DFT results

Task: estimate the DFT-HSE06 result for Pb<sub>2</sub>HfSe<sub>4</sub> [#139].
Answer: calculated energy band gap 0.89 eV

Task: estimate the DFT-PBEsol result for BaAl2SiSe6 [P1] (-1.2% biaxial strain in the (010) plane).
Answer: lowest ω<sub>opt</sub>(Γ) (< 0 if imaginary) 51.03 cm⁻¹

Task: estimate the PET-OMAD-S+D3(BJ) (machine-learned potential) result for K<sub>2</sub>AuAs [#63].
Answer: volume 26.2 A^3/atom

Task: estimate the DFT-PBEsol result for LaAgSi [#109] ((001) plane strained biaxially by +1.2%).
Answer: volume 23.3 A^3/atom

Task: estimate the PET-OMat-S (machine-learned potential) result for inverse perovskite Sc<sub>3</sub>InN (remark: without LO-TO splitting).
Answer: highest phonon wavenumber at q = 0 (without LO–TO splitting) 465 cm⁻¹

Q: What does B3LYP+SOC give for ZnAl<sub>2</sub>SiP<sub>4</sub> [#121] (in the ZnGa<sub>2</sub>SiP<sub>4</sub> lattice)?
A: The calculated energy band gap is 2.87 eV.

Experimentally, GeS2 (I-42d) has a volume of 22.88 Å³/atom (diffraction).
Task: estimate the MACE-MPA-0 (machine-learned potential) result for germanium(IV) sulfide (GeS<sub>2</sub>) [#122].
Answer: volume 25.3 A^3/atom

Q: What does DFT-r2SCAN give for HfMoN2 [P-6]?
A: The enthalpy of formation is -1.17 eV/atom.

Task: estimate the PBE0 result for AlSbO3 [R3m].
Answer: calculated smallest valence-to-conduction band gap at the same k-point 4.989 eV

Q: What does PET-MAD-S 1.6 (machine-learned potential) give for B2 AuMg?
A: The ω<sub>max</sub>(Γ) of the simulation cell is 258.4 cm⁻¹.

Q: What does DFT-r2SCAN give for Zr<sub>3</sub>VO [#221]?
A: The crystal density is 6.508 g/cc, the average nearest-neighbor distance ⟨d<sub>NN</sub>⟩ is 2.398 Å, the lattice constant a is 4.429 Å and the mean bond length between the V site and its 12 nearest neighbours is 3.132 Å.

Q: What does DFT-HSE06 give for Li<sub>2</sub>CaSnTe<sub>2</sub>Se<sub>2</sub> [#42]?
A: The calculated energy band gap is 1.61 eV.

Q: What does rVV10 give for Ga<sub>3</sub>Al<sub>3</sub>TeSe<sub>2</sub>S<sub>3</sub> [#157] ((0001) plane strained biaxially by +2%)?
A: The volume is 25.6 A^3/atom.

Q: What does r²SCAN+rVV10 give for LuYTa<sub>2</sub>O<sub>8</sub> [#3]?
A: The volume is 11.9 A^3/atom.

Task: estimate the OFR2 result for Ta<sub>5</sub>Mo<sub>3</sub> [#25].
Answer: volume 16.8 A^3/atom

Task: estimate the PBE0 result for KRbH<sub>2</sub>F<sub>4</sub> [#97] (at 4 GPa).
Answer: calculated smallest valence-to-conduction band gap at the same k-point 10.29 eV

Task: estimate the DFT-PBEsol result for KSrRhF6 [P312] (+1% biaxial strain in the (11-20) plane).
Answer: lowest ω<sub>opt</sub>(Γ) (< 0 if imaginary) -40.73 cm⁻¹, ε<sub>∞</sub> (isotropic average) 2.409 and directionally averaged long-wavelength refractive index 1.552

Task: estimate the LDA (VWN) result for CaZnAgIn [#216] (in the CaAuAgIn lattice).
Answer: calculated energy band gap 0.00 eV

As measured, unstrained HfSe2 (CdI2-type layered hexagonal, P-3m1) has a band gap of 1.22 eV (single crystal, 300 K, optical absorption).
Task: estimate the HSE06+D3 result for 1T-hafnium diselenide ([1-100]–[0001] shear strain: +3%).
Answer: calculated energy band gap 1.12 eV

Task: estimate the DFT-HSE06 result for IrCu3Al2 [Cmmm].
Answer: calculated energy band gap 0.00 eV

Q: What does PET-OMat-S (machine-learned potential) give for TaNb<sub>2</sub>Ge<sub>6</sub> [#21] (remark: without LO-TO splitting)?
A: The highest phonon wavenumber at q = 0 (without LO–TO splitting) is 253 cm⁻¹.

Task: estimate the DFT-r2SCAN result for InAl2P2Sb [Cm].
Answer: mean separation ⟨d⟩ between aluminum and its 4 closest neighbors 2.492 Å

Q: What does DFT-PBEsol give for CsKRb2Te2 [P-3m1]?
A: The m<sub>e</sub>* is 0.23 mₑ.

In experiments on Ag (Fm-3m), the density is 10.5 g/cm³ (pure).
Q: What does DFT-r2SCAN give for hcp Ag [P63/mmc]?
A: The crystal density is 10.36 g/cc, the average nearest-neighbor distance ⟨d<sub>NN</sub>⟩ is 2.886 Å, the shortest Ag–neighbor distance in the first coordination shell is 2.886 Å and the longest center-to-vertex distance in the Ag coordination polyhedron is 2.920 Å.

Q: What does HISS give for CdPb<sub>4</sub>SSe<sub>4</sub> [#119] (in the CdHg<sub>4</sub>SSe<sub>4</sub> lattice)?
A: The calculated smallest valence-to-conduction band gap at the same k-point is 0.187 eV.

Q: What does WC give for Nb<sub>2</sub>Pt [#129]?
A: The volume is 16.9 A^3/atom.

Task: estimate the GW (G0W0@PBE) result for SrZn<sub>2</sub>As<sub>2</sub> [#164].
Answer: calculated smallest valence-to-conduction band gap at the same k-point 0.924 eV

Task: estimate the PBEsol+DMFT result for CaCu<sub>2</sub>O<sub>3</sub> [#59].
Answer: largest persistent d-electron local moment in the paramagnet 0.820 μ_B and largest instantaneous d-shell magnetic moment 0.929 μ_B

Q: What does DFT-r2SCAN give for MgCdZn<sub>3</sub>Se<sub>5</sub> [#160]?
A: The crystal density is 4.910 g/cc, the average nearest-neighbor distance ⟨d<sub>NN</sub>⟩ is 2.484 Å, the lattice constant a is 4.100 Å, the lattice parameter c is 50.72 Å and the mean bond length between the Se site and its 4 nearest neighbours is 2.521 Å.

Task: estimate the HSE06+D3(BJ) result for Sc<sub>3</sub>H<sub>2</sub>FBr<sub>3</sub>I<sub>3</sub> [#8].
Answer: volume 21.0 A^3/atom

Q: What does Stillinger-Weber (force field) give for Zn<sub>5</sub>S<sub>2</sub>Se<sub>2</sub>Te [#44]?
A: The compression modulus is 87 GPa.

Q: What does PBEsol+DMFT give for HfNbC2 [R-3m] (+2% biaxial strain in the (11-20) plane)?
A: The calculated energy band gap is 0.00 eV.